C4H6N6O (Cc): theory against experiment

### Volume
| source | value | notes |
|---|---|---|
| r2SCAN+rVV10 | 9.08 Å³/atom | calculated |
| expt. | 9.79 Å³/atom | 296 K, diffraction |